Calculated properties

## HISr (#129)
HSE06 results
computed E_g^dir: 4.20 eV

## Mg2PtCd (Fm-3m)
PBE results
crystallographic density D_x: 8.21 g/cm³
E_compound − E_competing phases: 31 meV/atom
cohesive energy: 2.81 eV atom⁻¹
electronic DOS g(E_F): 0.30 per eV per atom

## BH4Li (#9)
r2SCAN results
formation energy per atom: -0.35 eV atom⁻¹
lab value: BH4Li (Pnma): formation enthalpy = -194 kJ/mol

## Ca3Ga3TaSi2O14 (P321)
r2SCAN results
volume per atom: 12.3 A^3/atom
lab value: volume = 12.34 Å³/atom (293 K, diffraction)

## B4TaY (#65)
r2SCAN results
volume per atom: 10.9 A^3/atom

## CaMnSn (P4/nmm)
r2SCAN+rVV10 results
magnetization M: 0.00 Bohr magnetons per atom

## CaCl3Tl (#62)
r2SCAN results
volume per atom: 29.2 A^3/atom

## BaS3 (P-421m)
r2SCAN, static, by perturbation theory results
static powder d_eff: 1.94 pm/V
max. static d_eff (all polarizations parallel): 2.65 pm/V

## NaO3RbSi (#7)
r2SCAN results
high-frequency dielectric constant: 2.48
lowest zone-centre optical mode frequency: 40 cm⁻¹
highest phonon frequency at Γ with the non-analytical term correction: 1097 cm⁻¹
average frequency of the IR-active modes: 122 cm⁻¹

## As2BeO4Th3 (#119), temperature: 300
Boltzmann equation in PET-MAD, on a structure that the potential relaxed and DFT didn't results
off-diagonal share of the lattice thermal conductivity at room temperature in an MLIP-based BTE calculation: 3 %
MLIP-BTE ratio of four-phonon to total scattering for heat-conducting modes at room temperature: 4 %
phonon mean free path at 50% cumulative lattice thermal conductivity at room temperature (BTE, machine-learning potential): 26.5 nm

## Ge3Li2Zn (#31)
r2SCAN results
formation energy per atom: -0.23 eV atom⁻¹

## GdMnNiB6 (Imm2)
r2SCAN results
crystallographic density D_x: 6.81 g/cm³
cohesive energy: 5.92 eV atom⁻¹
electronic DOS g(E_F): 0.267 per eV per atom